First-principles data

DSH+SOC gives ordered AgBr0.2I0.8 (space group I4/mmm) a calculated direct band gap of 3.393 eV. LDA gives ordered ZnSe0.4Te0.6 (space group R3m) a ΔHf of -0.35 eV/atom. r2SCAN gives As1 Ti1 V1 (space group P4/nmm) an average volume per atom of 16.0 Å³/atom. PBEsol predicts that Ag1 As2 Ba2 Ni1 (space group P-6m2) has a bulk modulus B0 of 60 GPa. HISS gives Au3 Nb1 Se3 Te1 (space group R3m) a calculated band gap Eg of 1.68 eV. PBEsol predicts that Cu1 Na1 Se1 (space group Cmcm) (under an applied pressure of 6 GPa) has a lowest ω_opt(Γ) (< 0 if imaginary) of 48.22 cm^-1, an average high-frequency dielectric constant of 7.969 and a static refractive index n(0) averaged over directions of 2.823. PBEsol gives Al2 Ta1 Zn1 (space group I-4m2) (cell parameters taken from WZnAl2) a calculated band gap Eg of 0.00 eV. rVV10 predicts that HfZr2Se3Te3 (space group Cm) has an average volume per atom of 29.0 Å³/atom. PET-OMAD-S (machine-learned potential) predicts that As1 Au1 In2 Te2 (space group I-4m2) (remark: without LO-TO splitting) has a highest Γ-point phonon frequency of 201 cm^-1. r2SCAN gives Se1 Te5 Zn6 (space group P-4m2) a ΔHf of -0.60 eV/atom. r²SCAN+D3(BJ)-ATM gives ordered Mg0.5Cd0.5SiS3 (space group R3) a harmonic average of the effective mass of holes over crystal directions of 0.698 m0. HSE06+D3(BJ) gives PtNO2F6 (space group Cmmm) (at 1.5 GPa) an average volume per atom of 12.6 Å³/atom. HSE12s gives Ca1 Ir3 Sc2 (space group P4/mmm) an average volume per atom of 17.4 Å³/atom. HISS predicts that In1 Zr3 (space group Pmmm) has a calculated band gap Eg of 0.00 eV. non-SCC DFTB (tight binding) predicts that low quartz (SiO2) (shear strain of +4.5% between the [1-100] and [0001] directions) has a total energy per atom referenced to zero strain of 3.961 meV atom⁻¹ and a τ of 2.335 GPa. DD-RSH-CAM gives Li1 P1 Sr1 (space group P6_3/mmc) a calculated direct band gap of 2.214 eV and a median optical transition energy of 4.715 eV. In experiments on unstrained In1 S1 (Pnnm), the smallest direct gap is 2.45 eV (single crystal, 290 K, electroreflectance). rev-vdW-DF2 predicts that In1 S1 (space group R-3m) (-2% (0001) biaxial strain) has a calculated direct band gap of 0.922 eV. N12 gives ordered Ga0.5Al0.5P (space group R3m) (+1.5% (0001) biaxial strain) a total energy per atom referenced to zero strain of 5.335 meV atom⁻¹ and an average in-plane normal stress (+ tensile, − compressive) of 2.952 GPa. r2SCAN gives In3 Os1 (space group P4_2/mnm) a CBM effective mass of 0.58 m0. vdW-DF3-opt1 gives BaGa2Se2Te2 (space group Cccm) a ΔHf of -0.95 eV/atom. LDA gives Au1 Br1 Ca2 O2 (space group R-3m) (-4.5% (0001) biaxial strain) a total energy per atom referenced to zero strain of 34.21 meV atom⁻¹ and an average in-plane normal stress (+ tensile, − compressive) of -6.782 GPa. WC gives Br4 Li2 Mg1 (space group Cmmm) a calculated band gap Eg of 4.70 eV. PBEsol+U predicts that Au1 Ba1 F1 Se1 (space group P4/nmm) has a calculated direct band gap of 0.438 eV. PBEsol gives Ruddlesden-Popper Ba2SnO4 (space group I4/mmm) a largest normal-mode wavenumber at the simulation cell's Brillouin-zone center of 699.8 cm^-1. mBEEF gives Lu1 Nb1 O4 (space group P4/nbm) a ΔHf of -3.42 eV/atom. r2SCAN gives Br1 F3 Na2 Pd1 (space group Amm2) a ΔHf of -2.00 eV/atom. HSE06 gives Co3 Ge1 Pt1 Si3 (space group R3) a calculated band gap Eg of 0.00 eV. LDA gives Sc4SnO8 (space group C2/m) (on the lattice of Ga4SnO8) a calculated band gap Eg of 3.91 eV. r²SCAN+SOC predicts that As3 Cd1 Ge1 In2 Sb1 (space group Cm) (-0.75% axial strain in the [010] direction) has a calculated band gap Eg of 0.00 eV. vdW-DF predicts that Hf1 I6 Na2 (space group R-3) has an average volume per atom of 41.9 Å³/atom. PBEsol predicts that ordered Zr0.5Hf0.5N (space group Pmmn) (cell parameters taken from ZrTiN2) has a DOS within ~0.2 eV of EF of 0.279 states/eV per atom. PBEsol predicts that Ag1 Ga4 In1 Se4 Te4 (space group P-42m) has an elastic constant C33 of 40.23 GPa, an elastic constant C44 of 17.20 GPa, a largest normal-mode wavenumber at the simulation cell's Brillouin-zone center of 252.1 cm^-1, a Hill-averaged Poisson ratio of 0.295, a speed of sound (longitudinal, polycrystalline) of 3.187 km s⁻¹ and a polycrystalline transverse sound velocity of 1.717 km s⁻¹.